Simulation summary

[r2SCAN+D3(BJ)] B2S3 [Cmc2_1, #36], uniaxial strain ε = +0.5% along [100]: energy relative to the unstrained cell = 0.198 meV/atom, uniaxial stress, positive in tension = 0.891 GPa
[DFT-LDA] CdO [Cmc21]: volume = 15.6 Å³ per atom [experiment: CdO (Fm-3m): volume 12.94 Å³/atom (diffraction)]
[GGA-PBEsol] HfPb2GeO8 [Imm2]: elastic Debye temperature = 383.1 K
[r²SCAN] ScInAlN3 (scandium indium aluminum nitride) [P3m1, #156]: volume = 10.8 Å³ per atom
[TASK] Ga3Al3P4Sb2 [Pmm2, #25]: hole mass (harmonic mean over directions) = 0.271 m_e
[r²SCAN] MnGaGe (manganese gallium germanide) [P4/nmm, #129], ε_biax = -1.2% in the (100) plane: lowest optical phonon at the zone centre (negative if imaginary) = 91.54 cm⁻¹
[HSE12s] Zr2Au3 [P4/nmm]: calculated band gap = 0.00 eV
[GGA-PBEsol] SrAl2C2 (strontium aluminum carbide) [P-3m1, #164]: energy of formation = -0.13 eV per atom
[r2SCAN+SOC] bct In, ε_biax = -1.5% in the (100) plane: volume = 25.8 Å³ per atom [experiment: unstrained In (I4/mmm): volume 25.49 Å³/atom (diffraction)]
[r2SCAN+rVV10] HfSn4Se10 (hafnium tin selenide) [P-3m1, #164]: hole mass (harmonic mean over directions) = 0.313 m_e
[r2SCAN-L] TiHfCAs [P-6m2]: energy of formation = -1.00 eV per atom
[GGA-PBEsol] Hf2CrN [R-3m]: longitudinal speed of sound in a polycrystal = 4.749 km/s, transverse speed of sound in a polycrystal = 2.613 km/s, elastic Debye temperature = 355.7 K